rev-vdW-DF2 run on Al₂B₄N₅As (space group Amm2, orthorhombic) finished: cell volume per atom = 11 Å³/atom
DFT (PBEsol) run on Ga₇AlP₂As₆ (space group R3, rhombohedral) finished: cell volume per atom = 20 Å³/atom
DFT-LDA run on SnGeSi (space group C2/m, monoclinic), +1% biaxial strain parallel to (001) finished: cell volume per atom = 25 Å³/atom
r2SCAN meta-GGA run on 3C-AlN finished: cell volume per atom = 10 Å³/atom [measured: AlN (P63mc): volume = 10.43 Å³/atom (diffraction)]
PET-MAD-S 1.6 (machine-learned potential) run on body-centered cubic Ba finished: cell volume per atom = 63 Å³/atom [measured: volume = 62.50 Å³/atom (5 K, diffraction)]
Stillinger-Weber (force field) run on Zn3SeTe2 (space group Cmc21) finished: cell volume per atom = 26 Å³/atom
rigid-ion Morse (force field) run on geikielite (MgTiO₃), -2% biaxial strain parallel to (0001) finished: cell volume per atom = 10 Å³/atom [measured: unstrained MgTiO3 (R-3): volume = 10.25 Å³/atom (diffraction)]
MACE-MPA-0 (machine-learned potential) run on RuNiGeSi (space group Pm, monoclinic), -1% biaxial strain parallel to (001) finished: cell volume per atom = 14 Å³/atom